Calculated properties

AlB2-type chromium diboride, [0001] axis strained uniaxially by +0.5%
functional: DFT-PBEsol
electronic DOS in a window of about ±0.4 eV centered on the Fermi energy: 0.687 states/eV per atom
maximum spin magnetic moment on a single atom: 1.141 μB
strain-induced change in total energy: 0.168 meV atom⁻¹
uniaxial stress (tension positive): 1.717 GPa
experimental value: unstrained CrB2 (hexagonal C32 (AlB2-type), P6/mmm): ordered moment = 0.5 μB (single crystal, for Cr, neutron scattering)

LaDyCu2Si2 in P-3m1
functional: SevenNet-0 (machine-learned potential)
stiffness matrix element C44: 33.60 GPa
ν$_{H}$: 0.342
aggregate compressional wave velocity V$_{P}$: 4.354 km/s
shear sound speed (polycrystalline): 2.136 km/s
Debye temperature from elastic wave velocities: 263.4 K

FeIrCaP$_{2}$ in I$\bar{4}$m2
functional: TM
electronic DOS in a window of about ±0.2 eV centered on the Fermi energy: 0.355 states/eV per atom

Ga$_{2}$ScN$_{3}$ in Amm2, lattice parameters set to ScAl$_{2}$N$_{3}$ values
functional: SCAN
computed bandgap energy: 1.60 eV

AuBa$_{2}$S$_{2}$Br in R$\bar{3}$m
functional: DFT-PBEsol
mean atomic volume: 36.7 Å³/atom

Al$_{2}$GaBN$_{4}$ in Imm2
functional: DFT (LDA)
CBM effective mass: 0.31 m0

CuMnWReTa$_{4}$ in Pmm2
functional: PET-OMat-S (machine-learned potential)
mean atomic volume: 15.8 Å³/atom

Pd$_{3}$Zr in Pm$\bar{3}$m
functional: rev-vdW-DF2
electronic DOS in a window of about ±0.2 eV centered on the Fermi energy: 0.409 states/eV per atom
mean magnitude of the group velocity on the Fermi surface: 2.564 10⁵ m/s
shear modulus (VRH average): 84.99 GPa
isotropic Young's modulus in the Voigt–Reuss–Hill (VRH) scheme: 221.1 GPa
stiffness matrix element C11: 272.9 GPa
stiffness matrix element C12: 141.0 GPa